Calculated properties

Compound, Symmetry, System, Method, Remark, Result, observed
CsTe2S4, P21/c, -, r²SCAN, -, formation energy -0.30 eV atom⁻¹, -
ZnTi5N6, C2/m, -, r²SCAN, -, net magnetization 0.00 μ_B/atom, -
La2FeGa10, I4/mmm, -, r²SCAN, -, density ρ 6.83 g cm⁻³; energy relative to competing phases -3 meV per atom; cohesive energy of the solid 3.61 eV atom⁻¹; D(E_F) 0.24 per eV per atom, -
ordered Hf0.5Ti0.5Ru(110), P4/mmm, -, r²SCAN, -, surface energy 2.60 J/m², -
InSiTe3, P-31m, carriers: electrons, "a thermal average over PBEsol's bands (fitted to HSE06's, with spin-orbit coupling)", -, conduction-band conductivity mass m*_σ based on HSE06 band energies 0.382 m0, -
strontium pyroniobate (Sr2Nb2O7), Cmc2_1, -, r²SCAN, -, mean atomic volume 13.9 Å3/atom, volume = 13.58 Å³/atom (diffraction)
nepheline (K0.25Na0.75AlSiO4), -, -, HSE06, -, calculated E_g 6.55 eV, -
Hf2ZrN4, Pnma, -, HSE06, -, modulus of elasticity (HSE06) 279 GPa; G 108.6 GPa; K_HSE06 217 GPa; ν_poly 0.286, -
D03 Fe3Ga, Fm-3m, (331) surface, r²SCAN, -, surface energy 2.01 J/m², -
Cs2PtH6, Fm-3m, -, r²SCAN, -, bulk modulus K 14 GPa, -
SrCu2Ga, R-3m, -, r²SCAN, -, mean atomic volume 20.7 Å3/atom, volume = 20.96 Å³/atom (diffraction)
RbBS3, P2_1/c, -, r²SCAN, -, density ρ 2.67 g cm⁻³; energy relative to competing phases -1 meV per atom; cohesive energy of the solid 4.00 eV atom⁻¹, -
defect chalcopyrite mercury selenogallate, -, -, AFQMC on the volume (with the RPA's size correction), -, bulk modulus from auxiliary-field quantum Monte Carlo 44.5 GPa; equilibrium volume V_0 from auxiliary-field QMC 25.23 Å3/atom; relative change in cell volume on going from DFT to auxiliary-field QMC -3.5 %, "bulk modulus = 39 GPa (powder, high-pressure XRD to 13.2 GPa in methanol-ethanol)"
Ba(ClO3)2·H2O, C2/c, -, diffusion Monte Carlo on cohesion (with LDA's fixed nodes), -, diffusion Monte Carlo cohesive energy 3.21 eV atom⁻¹, -
LaMg2H7, P4_12_12, -, r²SCAN, -, bulk modulus K 67 GPa, -
BaMgF4, C2/c, -, r²SCAN, -, net magnetization 0.00 μ_B/atom, -
Sr5Ga6O14, P21/c, -, r²SCAN, -, net magnetization 0.00 μ_B/atom, -
Sr4Nb3O10, I4/mmm, "u: 2.1, j: 0.48, double counting: following, bands: pbesol, kelvin: 600", "PBEsol+DMFT at 600 K with U = 2.1 eV and J = 0.48 eV, paramagnetic", -, "E_g (DMFT, paramagnetic) 0.0 eV; DMFT mass enhancement 1/Z 1.18; DMFT Sommerfeld coefficient per mole of formula units 14.3 mJ/(mol K²); largest screened local moment along one axis from paramagnetic DMFT 0.25 μ_B; largest unscreened (instantaneous) local moment along one axis within DMFT 1.50 μ_B", -
NaSn4S8, C2/m, -, r2SCAN+rVV10, -, mean atomic volume 24.4 Å3/atom, -
ordered Ba0.5Ca0.5SnO3, P4/mmm, -, r²SCAN, -, formation energy -2.39 eV atom⁻¹, -
ordered In0.5Al0.5N, Pna2_1, -, HSE06, -, calculated E_g 2.78 eV, "In0.5Al0.5N (alloy, wurtzite, P63mc): optical gap = 2.56 eV (film, sputtered on sapphire, degenerate n-type 10^20-10^21 cm-3, Burstein-Moss shifted)"
MnTi2S6, P-3m1, -, "the RPA on a reaction (on r2SCAN's orbitals, with some energies from r2SCAN)", from its rivals, "V_avg (RPA, vs. Li, lower cutoff 0.05 V) 1.49 V", -
Zr5Sn3(0001), P6_3/mcm, -, r²SCAN, -, surface energy 1.58 J/m², -
MnCo3Ga4, P4/mmm, -, r²SCAN, -, density ρ 8.70 g cm⁻³; energy relative to competing phases 39 meV per atom; cohesive energy of the solid 3.78 eV atom⁻¹; D(E_F) 0.36 per eV per atom, -